Formula, Symmetry, Case, Method, Remark, Result, measured
tetragonal VFeGa, I4mm, -, LDA, -, density of states within about 0.2 eV of the Fermi level 0.602 states/eV per atom; mean Fermi velocity 1.946 10⁵ m/s, -
tetragonal Nb3Fe2Cu, P4/mmm, on the lattice of Hf3Fe2Cu, r2SCAN, -, density of states within about 0.2 eV of the Fermi level 0.979 states/eV per atom; spin polarisation near the Fermi level 19.11 %; largest spin moment on one atom 2.112 μB, -
monoclinic Li3NiH6, C2/m, on the lattice of Li3RhH6, vdW-DF2, -, density of states within about 0.2 eV of the Fermi level 0.270 states/eV per atom, -
FeCo4Ga, C2/m, -, PBEsol, -, density of states within about 0.2 eV of the Fermi level 1.010 states/eV per atom; spin polarisation near the Fermi level -59.61 %; largest spin moment on one atom 2.607 μB, -
trigonal TiV3In2Ge2, P3m1, -, r²SCAN+rVV10, -, density of states within about 0.2 eV of the Fermi level 0.851 states/eV per atom, -
rhombohedral SrAu3, R-3m, -, HSE12s, -, density of states within about 0.2 eV of the Fermi level 0.279 states/eV per atom; mean Fermi velocity 9.137 10⁵ m/s, -
trigonal Fe2Pt7, P-31m, -, PBEsol, -, density of states within about 0.2 eV of the Fermi level 0.880 states/eV per atom; spin polarisation near the Fermi level -22.61 %; largest spin moment on one atom 3.089 μB, -
trigonal ScTiGeN, P-3m1, -, LDA, -, density of states within about 0.2 eV of the Fermi level 0.537 states/eV per atom, -
YPd5Se, P4/mmm, +3% uniaxial strain along [001], PBEsol, -, "density of states within about 0.2 eV of the Fermi level 0.436 states/eV per atom; energy relative to the unstrained cell 3.816 meV/atom; uniaxial stress, positive in tension 2.778 GPa", -
MgTi2TaO6, R3, -0.8% biaxial strain in the (0001) plane, r2SCAN, "doubtful: the average over energy may be far from the value at the Fermi level itself, and can even change the other way", density of states within about 0.2 eV of the Fermi level 0.427 states/eV per atom, -
tetragonal NpFe2Si2, I4/mmm, "+4.5% biaxial strain in the (001) plane, other dimensions held", LDA, -, density of states within about 0.2 eV of the Fermi level 3.514 states/eV per atom; largest spin moment on one atom 0.001 μB, -
Heusler TaCo2Al, -, +2% biaxial strain in the (110) plane, PBEsol, -, density of states within about 0.2 eV of the Fermi level 0.459 states/eV per atom; mean Fermi velocity 2.780 10⁵ m/s; spin polarisation near the Fermi level 14.09 %; largest spin moment on one atom 0.982 μB; magnetocrystalline anisotropy (positive for an easy axis) -0.050 meV/atom; magnetocrystalline anisotropy per volume (positive for an easy axis) -0.610 MJ/m³, unstrained TaCo2Al (Fm-3m): ordered moment = 0.75 μB (for Co)
tetragonal ScNbRuIn, P4mm, -, r2SCAN, -, density of states within about 0.2 eV of the Fermi level 0.758 states/eV per atom; mean Fermi velocity 2.451 10⁵ m/s, -
W2Co3PtNi2, Pmm2, -0.75% uniaxial strain along [001], r2SCAN, -, "density of states within about 0.2 eV of the Fermi level 0.731 states/eV per atom; energy relative to the unstrained cell 0.609 meV/atom; uniaxial stress, positive in tension -2.018 GPa", -
trigonal Nb2ZrSe4Te2, P-3m1, -, HSE06+D3(BJ), -, density of states within about 0.2 eV of the Fermi level 0.366 states/eV per atom, -
rhombohedral TaW6Al, R-3m, -, optB88-vdW, -, density of states within about 0.2 eV of the Fermi level 0.637 states/eV per atom, -
YbScRh2Te2, P-4m2, +0.5% biaxial strain in the (001) plane, PBEsol, doubtful: two programs disagree under PBEsol, density of states within about 0.2 eV of the Fermi level 0.575 states/eV per atom, -
beta-brass (CuZn), Pm-3m, -, PBEsol, -, density of states within about 0.2 eV of the Fermi level 0.245 states/eV per atom; mean Fermi velocity 13.53 10⁵ m/s, -
tetragonal Pb2CdBi2, I4/mmm, -, PBEsol, -, density of states within about 0.2 eV of the Fermi level 0.400 states/eV per atom, -
rhombohedral Fe3Sn2, R-3m, +1.5% biaxial strain in the (0001) plane, PBEsol, -, "density of states within about 0.2 eV of the Fermi level 0.560 states/eV per atom; spin polarisation near the Fermi level 11.87 %; largest spin moment on one atom 2.083 μB; energy relative to the unstrained cell 5.794 meV/atom; mean in-plane stress, positive in tension 4.013 GPa", "unstrained Fe3Sn2 (rhombohedral, R-3m): ordered moment = 2.02 μB (for Fe, 4.2 K)"
TiAsSe4, P2/m, on the lattice of TiAsS4, LDA, -, density of states within about 0.2 eV of the Fermi level 0.421 states/eV per atom, -
orthorhombic Nb2Pt5Al, Pmmm, -, MS-B86bl, -, density of states within about 0.2 eV of the Fermi level 0.950 states/eV per atom, -
TiCoPtZn, F-43m, on the lattice of TiCoNiZn, r²SCAN+SOC, -, "density of states within about 0.2 eV of the Fermi level 0.301 states/eV per atom; largest spin moment on one atom 1.222 μB; largest orbital moment on one atom, in size 0.019 μB", -
tetragonal FePd6Sb, P4/mmm, -, LDA, -, density of states within about 0.2 eV of the Fermi level 0.823 states/eV per atom; spin polarisation near the Fermi level -43.33 %; largest spin moment on one atom 3.216 μB, -